Simulation summary

According to PBE, Bi substituting for S (site 1 of 4) in W3MoS8 (P-6m2) (1 in 24) (remark: doubtful: the moment doesn't fit the electron count, so bands are partly filled on this k-mesh) has a M_tot per cell of 0.500 Bohr magnetons and a maximum site-projected spin moment of 0.175 Bohr magnetons. According to PBE, the (110) surface of TiMg (Pm-3m) (14.1 Å film) has a computed E_gap of 0.00 eV. At the LDA level, the (100) surface of GeTiO4 (P-421m) (9.1 Å film) (remark: doubtful: it includes the strain energy of another functional's geometry) shows a surface energy of 1.16 J/m². According to LDA, the (001) surface plane of orthorhombic Sc2AlN3 (#63) (6.5 Å film) has an average nearest-neighbor distance ⟨d_NN⟩ of 2.058 Å, a separation of the film's two opposite outermost atomic planes of 4.367 Å and a minimum distance between any two atoms of 1.958 Å. According to SevenNet-l3i5 (machine-learned potential), monoclinic Cd9TeSe8 (#8) (middle pair) has an E_int of the pair (< 0 for attraction) of -0.017 eV. According to PBEsol, Zn incorporated on the Ga sublattice (ZnGa) (3-fold site) in monoclinic Ga2CS (#8) (under +3.6% of biaxial strain in the (10-10) plane (on the ordered crystal's own axes), 1 in 16) has a computed energy gap between occupied and unoccupied states of 0.000 eV. According to PBE, hexagonal TiPdGe (#189) (remark: doubtful: it includes the strain energy of another functional's geometry) has a formation energy of -0.64 eV/atom. According to PBEsol, the (001) surface of TiNiGe (Pnma) (14.1 Å film) has a work function φ of 3.92 eV. According to PBEsol, a neutral Cu-site vacancy (VCu) (next to 5 Ag, 2 Co and 5 Cu) in monoclinic CoAg2Cu (#8) (24-atom cell) has a density of states N(E) averaged over approximately E_F ± 0.4 eV of 0.953 states/eV per atom, a spin polarisation near the Fermi level of -67.11 %, a M_tot per cell of 10.2 Bohr magnetons and a maximum site-projected spin moment of 1.742 Bohr magnetons. At the PBE0@PBE level, the (11-20) surface plane of trigonal InAl2P2As (#156) (8.0 Å film) shows an EA of 3.61 eV. According to LDA, the (101) surface plane of tetragonal LaRu2P2 (#139) (7.5 Å film) has a work function φ of 4.90 eV. At the HSE06@PBE level, a sheet of InTe (P63/mmc) (3 layers) shows an EA of 4.01 eV. At the PBEsol level, Fe4Ni (C2/m) shows an atomic volume of 11.1 Å³ per atom. According to PBEsol, Te substituting for Sb (site 2 of 4) in In2Ga3AlSb6 (Pmm2) (1 in 12) has a length of lattice vector a of 4.431 Å, a b of 13.42 Å, a lattice parameter c of 6.277 Å, a ⟨d⟩ from the doped site to its 4 NNs of 2.805 Å and a relative variation of the volume per atom of 1.363 %. According to PBE, a neutral S-site vacancy (VS) in tetragonal Mg2SSe (#119) (32-atom cell, from the pure elements) has a defect formation enthalpy ΔH_f of 4.30 eV. According to PBE, the (110) surface of LiCoO2 (P4/mmm) (6.3 Å film) has a surface energy of 0.29 J/m². According to PBE, the (11-20) surface plane of EuGe2-type calcium disilicide (9.7 Å film) has a work function φ of 4.21 eV. According to LDA, Ga substituting for Si in FeSi-type RuSi (P213) (1 in 16) (remark: doubtful: it includes the strain energy of another functional's geometry) has an energy of substitution of 0.74 eV. At the PBE level, the (11-20) surface plane of rhombohedral Al5P4As (#160) (3.9 Å film) shows an EA of 3.74 eV. At the PBEsol level, the (11-20) surface plane of trigonal In2AlSb2As (#156) (6.6 Å film) shows a surface energy of 0.54 J/m². At the LDA level, tetragonal SnPbSe2 (#123) (remark: doubtful: the result may have an error that comes from the set-up or the analysis) shows a Voigt–Reuss–Hill shear modulus of 34.27 GPa, an E_VRH of 86.62 GPa, an isotropic Poisson ratio (VRH) of 0.264, a polycrystalline P-wave velocity of 3.737 km s⁻¹, a polycrystalline transverse sound velocity of 2.117 km s⁻¹ and a Debye temperature from elastic constants of 235.8 K. At the LDA level, a neutral S-site vacancy (VS) (site 5 of 6) in a sheet of PdTaNbS6 (27-atom cell) shows a work function φ of 5.49 eV. According to LDA, the (11-20) surface of LiAlPI (R3m) (4.2 Å film) (remark: doubtful: the cells may differ in a second way, such as a distortion that only some of them made, so their differences needn't come from the stated change) has an average nearest-neighbor distance ⟨d_NN⟩ of 2.381 Å, a separation of the film's two opposite outermost atomic planes of 4.588 Å and a minimum distance between any two atoms of 2.237 Å. At the PBEsol level, a neutral Sn-site vacancy (VSn) in rhombohedral tin(II) telluride (SnTe) (#166) (under +0.75% of biaxial strain in the (0001) plane, 32-atom cell) shows an average outward displacement of the defect's nearest neighbors of 0.017 Å and a maximum host-atom displacement of 0.051 Å. At the rev-vdW-DF2 level, Ga4TeSeS2 (Cm) shows a m_e* of 0.16 m0. According to PET-MAD-S 1.6 (machine-learned potential), Y2Re4SiGeC2 (Amm2) has an atomic volume of 15.7 Å³ per atom. At the PBE level, rhombohedral Cd3ZnTeSe3 (#160) shows a compression modulus of 45 GPa. At the PBEsol level, a neutral W-site vacancy (VW) in ReO3-type tungsten(VI) oxide (32-atom cell) (remark: doubtful) shows a maximum site-projected spin moment of 0.513 Bohr magnetons. According to LDA, a sheet of CuScAsCl (R3m) (1 layer) has a formation energy of -0.71 eV/atom. At the PBEsol level, B33 ZrNi (Cmcm) shows a formation energy of -0.48 eV/atom. Experimentally, it has a formation enthalpy of -97.1 kJ/mol, or -0.503 eV/atom (powder, calorimetry). At the PBE level, the (100) surface plane of rutile vanadium dioxide (#136) (9.2 Å film) shows a work function φ of 5.76 eV. Experiment gives VO2 (P21/c) a work function of 4.81 eV. At the SevenNet-l3i5+D3(BJ) (machine-learned potential) level, a neutral Sb-on-Te antisite in LiSbTe2 (P-3m1) (36-atom cell, from the pure elements) shows a defect formation enthalpy ΔH_f of 0.78 eV.